| crystal | symmetry | system | functional | remark | result | experiment |
|---|---|---|---|---|---|---|
| Ti3Cu2Ga3 | P-62m | - | MACE-MPA-0 (machine-learned potential) | - | lowest optical phonon at the zone centre (negative if imaginary) 103.6 cm⁻¹ | - |
| SiIBr2 | C2/m | lattice parameters set to GeIBr2 values | CAM-B3LYP | - | calculated band gap 7.3 eV | - |
| CdZn4SeTe4 | Cm | +2.4% [0001]/[1-100] shear strain | PBEsol | doubtful: it relaxed to a cell whose proportions differ from the given one's by over 8% | hole mass (harmonic mean over directions) 0.200 m_e; energy relative to the unstrained cell 0.917 meV/atom; shear stress 0.437 GPa | - |
| InAl2GaP3Sb | Ima2 | - | PET-OMat-S (machine-learned potential) | - | longitudinal speed of sound in a polycrystal 5.340 km/s; transverse speed of sound in a polycrystal 3.038 km/s; elastic Debye temperature 347.0 K | - |
| Ni10SnSiSe4 | Cmmm | [001] axis strained uniaxially by -0.8% | r²SCAN+rVV10 | - | density of states within about 0.4 eV of the Fermi level 0.571 states/eV per atom; energy relative to the unstrained cell 0.346 meV/atom; uniaxial stress, positive in tension -1.016 GPa | - |
| Ni2AgRu4 | Imm2 | - | PBEsol | - | volume 13 Å³ per atom | - |
| Cu2HgSnSe2Te2 | P1 | P1 order with 50% unlike pairs | r2SCAN | - | volume 28 Å³ per atom | - |
| AlB2-type TiB2 | P6/mmm | - | r²SCAN+rVV10 | - | volume 8 Å³ per atom | volume 8.59 Å³/atom (diffraction) |
| Cu4Al | P213 | biaxially strained by +2% in the (110) plane | EAM (force field) | - | energy relative to the unstrained cell 2.672 meV/atom; mean in-plane stress, positive in tension 1.633 GPa | - |
| Zr3Si2GeN8 | Cm | pressure: 10 GPa | PBEsol | - | electron effective mass 0.31 electron masses | - |
| ZrNiSi3 | Cmmm | - | HSE06 | - | density of states within about 0.2 eV of the Fermi level 0.165 states/eV per atom; shear modulus (Hill average) 105.5 GPa; Young's modulus (Hill average) 260.0 GPa; Poisson's ratio (Hill average) 0.232; longitudinal speed of sound in a polycrystal 7.588 km/s; transverse speed of sound in a polycrystal 4.483 km/s | - |
| HgCd3Zn4Te8 | R3m | +1.2% shear strain between [0001] and [1-100] | AK13 | - | electron effective mass 0.15 electron masses | - |